monoclinic GaAl$_{3}$PAs$_{3}$ (Cm), -1.5% biaxial (010) strain at constant perpendicular cell length by PBEsol → static dielectric constant κ 11.8
monoclinic As$_{4}$Se$_{4}$I$_{3}$Br (Cm) by HSE06+D3(BJ) → hole effective mass m$_{h}$* harmonically averaged over directions 0.801 mₑ, G$_{Hill}$ 10.66 GPa, isotropic Young's modulus in the Voigt–Reuss–Hill (VRH) scheme 27.84 GPa, max. Γ phonon freq. (computed cell) 265.1 cm^-1, energy relative to the composition-weighted average of AsSeBr and AsSeI in their P21/m forms 1.725 meV/atom, Poisson's ratio (Hill) 0.306
Cs2TeN2 (R-3m) by BEEF-vdW → volume 38.9 Å³ per atom
cubic HfSi (Fm-3m) by r²SCAN+SOC → formation enthalpy -0.61 eV/atom [measured: HfSi (Pnma): formation enthalpy = -142 kJ/mol (298 K)]
monoclinic Sr$_{2}$ZnO$_{2}$Br$_{2}$ (C2/m), cell parameters taken from Sr$_{2}$ZnO$_{2}$I$_{2}$ by PBEsol (remark: without LO-TO splitting) → highest-frequency Γ mode without LO–TO splitting 657 cm^-1
orthorhombic VNi$_{2}$ (Cmcm) by PBEsol (remark: without LO-TO splitting) → highest-frequency Γ mode without LO–TO splitting 287 cm^-1
rhombohedral BiFeO$_{3}$ (R3c), -1% isotropic strain within the (10-10) plane by r2SCAN → volume 12.3 Å³ per atom [measured: unstrained BiFeO3 (R3c): volume = 12.36 Å³/atom (296 K, diffraction)]
rhombohedral Co$_{4}$As$_{4}$SeS$_{3}$ (R3) by LDA (remark: doubtful: it includes the strain energy of another functional's geometry) → formation enthalpy -0.60 eV/atom
orthorhombic PtPd (Pmmn) by HSE06 → density of states within about 0.2 eV of the Fermi energy 1.106 states/eV per atom, mean Fermi velocity ⟨v$_{F}$⟩ 4.747 10⁵ m/s
VNi2Zn (P4/mmm) by r2SCAN → density of states within about 0.2 eV of the Fermi energy 0.611 states/eV per atom, mean Fermi velocity ⟨v$_{F}$⟩ 3.902 10⁵ m/s, unscreened plasma energy averaged over polarisation directions 5.172 eV, intraband plasma frequency ω$_{p}$ (E ∥ ab) 5.030 eV, free-carrier plasma energy in the c direction 5.446 eV, ρ × λ (directional average) 8.986 10⁻¹⁶ Ω m²
tetragonal Mg$_{3}$Cu$_{2}$In (P4/mmm), +1.5% isotropic strain within the (001) plane by PBEsol → density of states within about 0.2 eV of the Fermi energy 0.301 states/eV per atom
cubic CaSn$_{2}$ (Fd-3m) by LDA (VWN) → theoretical electronic band gap 0.00 eV
tetragonal CsRbCd$_{2}$P$_{2}$ (P4mm) by PET-MAD-S 1.6+D3(BJ) (machine-learned potential) → lowest zone-center optical phonon frequency (negative if imaginary) 66.19 cm^-1
cubic SrPdF$_{6}$ (Fm-3m), +2% isotropic strain within the (001) plane by mBEEF → E$_{strain}$ 5.549 meV/atom, average of the two in-plane principal stresses (tension taken as positive) 2.383 GPa
rhombohedral CuCrSe$_{2}$ (R3m), at 5 GPa by HSE06 → theoretical electronic band gap 0.57 eV
RbCa2Cl5 (Immm), at 3 GPa by SCAN+rVV10 → volume 24.4 Å³ per atom
cubic Tl$_{3}$VSe$_{4}$ (I-43m) by r2SCAN → volume 29.9 Å³ per atom
rhombohedral InAlP$_{2}$ (R3m), +2% isotropic strain within the (11-20) plane by r2SCAN → volume 23.7 Å³ per atom
α-CO, at 1.5 GPa by rVV10 → lowest zone-center optical phonon frequency (negative if imaginary) 50.61 cm^-1
tetragonal ZrTiTa$_{2}$Si$_{2}$ (P4mm) by HSE06 (remark: doubtful: the cell is unstable against strain in DFT) → elastic stiffness coefficient c$_{11}$ 197.8 GPa, elastic stiffness coefficient c$_{12}$ 211.6 GPa, elastic stiffness coefficient c$_{13}$ 84.16 GPa, elastic stiffness coefficient c$_{33}$ 359.6 GPa, elastic stiffness coefficient c$_{44}$ 88.95 GPa
PdAg5 (Cmmm), +2.4% biaxial strain in the (100) plane, other dimensions held by HSE06 → theoretical electronic band gap 0.00 eV
cubic Li$_{2}$PtH$_{6}$ (Fm-3m), +2.4% isotropic strain within the (001) plane by optB88-vdW → theoretical electronic band gap 2.91 eV
orthorhombic Nb$_{2}$Co$_{3}$NiSi$_{4}$ (C222) by rMS-RPBEl → volume 12.7 Å³ per atom
tetragonal LaRu$_{2}$Al$_{2}$B (P4/mmm) by SCAN → formation enthalpy -0.76 eV/atom
tetragonal Na$_{2}$LiSbS$_{4}$ (P-42m) by TM (remark: doubtful) → hole effective mass m$_{h}$* harmonically averaged over directions 3.753 mₑ
orthorhombic Hf$_{5}$ZrAuSn (Pmm2) by r2SCAN → density of states within about 0.4 eV of the Fermi energy 0.770 states/eV per atom, max. Γ phonon freq. (computed cell) 244.7 cm^-1, energy relative to the composition-weighted average of Zr$_{6}$AuSn and Hf$_{6}$AuSn in their Pm-3 forms 2.150 meV/atom
tetragonal NiAgIn$_{4}$ (P4/mmm), at 1.5 GPa by r²SCAN-L → density of states within about 0.2 eV of the Fermi energy 0.386 states/eV per atom
trigonal Hf$_{2}$SnSe$_{4}$Te$_{2}$ (P3m1) by LDA → density of states within about 0.2 eV of the Fermi energy 0.191 states/eV per atom
tetragonal BSi$_{2}$As (I-42d), at 3 GPa by PET-OMAD-S (machine-learned potential) (remark: without LO-TO splitting) → highest-frequency Γ mode without LO–TO splitting 781 cm^-1
orthorhombic Zr$_{4}$Ta$_{4}$SiGe$_{3}$ (Amm2) by r2SCAN → volume 18.5 Å³ per atom
reidite (ZrSiO4) (I41/a) by PET-OMAD-S+D3(BJ) (machine-learned potential) → volume 9.6 Å³ per atom [measured: volume = 9.81 Å³/atom (diffraction)]
orthorhombic TiTa$_{2}$C$_{2}$ (Immm) by HSEsol → lowest zone-center optical phonon frequency (negative if imaginary) 168.4 cm^-1